With PBEsol, we obtain for rhombohedral ordered In0.5Ga0.25Al0.25As [R3m, #160] an atomic volume of 25.5 Å³ per atom.
Calculations on rhombohedral CaNiF6 [R-3, #148] (+2.4% biaxial strain in the (11-20) plane) with MACE-MPA-0 (machine-learned potential) yield an atomic volume of 15.4 Å³ per atom.
With PET-OMAD-S (machine-learned potential), we obtain for tetragonal Mg6ZnAl [P4/mmm, #123] an atomic volume of 20.1 Å³ per atom.
Calculations on C12H4I4O2S4 [P-1] with r2SCAN+rVV10 yield an atomic volume of 16.6 Å³ per atom. Experimentally, it has a volume of 17.76 Å³/atom (300 K, diffraction).
With rigid-ion Morse (force field), we obtain for cubic magnesium oxide [Pm-3m, #221] (at 4 GPa) an atomic volume of 8.8 Å³ per atom. When MgO (Fm-3m) at ambient pressure is measured, the volume is 9.35 Å³/atom (300 K, diffraction).
Calculations on 2H-niobium disulfide [P6_3/mmc, #194] (-0.75% uniaxial strain along [1-100]) with rev-vdW-DF2 yield an atomic volume of 18.7 Å³ per atom.
Calculations on hexagonal lithium gallate [P6_3/mmc, #194] with PET-MAD-S 1.6 (machine-learned potential) yield an atomic volume of 10.7 Å³ per atom. Experimentally, LiGaO2 (Pna21) has a volume of 10.75 Å³/atom (diffraction).
With r2SCAN+D3(BJ), we obtain for triclinic C10H12P2O4 [P-1, #2] an atomic volume of 10.5 Å³ per atom.
With PBEsol, we obtain for orthorhombic BaCr2O5 [Pmmn, #59] (+4.5% uniaxial strain along [001]) an atomic volume of 14.1 Å³ per atom.
Calculations on hexagonal Mg3La3Pt2Pd [P-62m, #189] with MS1 yield an atomic volume of 23.4 Å³ per atom.
Calculations on tetragonal Tl2AsBi [I-42d, #122] with r2SCAN yield an atomic volume of 35.6 Å³ per atom.
With PBEsol, we obtain for HfMo3V2N6 [P3m1] an atomic volume of 9.6 Å³ per atom.